[PBE+D3(BJ)] zinc-blende GaP (110), slab thickness = 9.6 Å: IP = 5.29 eV; vs lab value: ionisation energy 6.01 eV ((110) face)
[DFT-r2SCAN] TaSn₂S₃Se₃, neutral V(Se) (site 1 of 3) in a sheet, 27-atom simulation cell (remark: doubtful): WF = 5.42 eV
[DFT-PBE] Ni₃Fe (I4/mmm, No. 139), Mn(Fe), site fraction 1/8: ΔE_sub = -0.02 eV
[PBE+D3(BJ)] NbWS₂Se₂ (Cm, No. 8), isolated sheet, 4 monolayers: electronic DOS in a window of about ±0.2 eV centered on the Fermi energy = 0.531 states/eV per atom
[DFT-PBEsol] MgScGaO₄ (R3m, No. 160): θD from the mean sound velocity = 595.5 K
[LAK] Mo₄SeS₅Te₂, isolated sheet (remark: doubtful): IP = 5.63 eV
[optB88-vdW] ZrCuInBi (100) (P4/nmm, No. 129), slab thickness = 6.3 Å (remark: doubtful: it includes the strain energy of another functional's geometry): γ_surf = 1.02 J/m²
[DFT-PBE] Sc₂BiAlO₆ (R3, No. 146): average volume per atom = 12.2 Å^3/atom
[DFT-r2SCAN] PtSTe (P3̄m1, No. 164): electronic DOS in a window of about ±0.4 eV centered on the Fermi energy = 0.371 states/eV per atom
[MACE-MPA-0 (machine-learned potential)] Na₂Li₂TaNb₃O₁₂ (R3, No. 146): elastic constant C44 = 38.21 GPa, highest phonon frequency at q = 0 for the cell used in the calculation = 894.1 cm^-1, ΔH_mix relative to NaLiTa₂O₆ (R3) and NaLiNb₂O₆ (R3) = -0.537 meV atom⁻¹, Hill-averaged Poisson ratio = 0.281, polycrystalline P-wave velocity = 5.613 km/s, transverse elastic wave velocity in the polycrystal = 3.100 km/s
[DFT-PBEsol] YPbPS (P4/mmm, No. 123): frequency of the lowest Γ-point optical mode (negative values denote imaginary frequencies) = 59.95 cm^-1
[DFT-PBE] Bi2As4Se2Te7, sheet (remark: doubtful): CBM depth below vacuum = 4.56 eV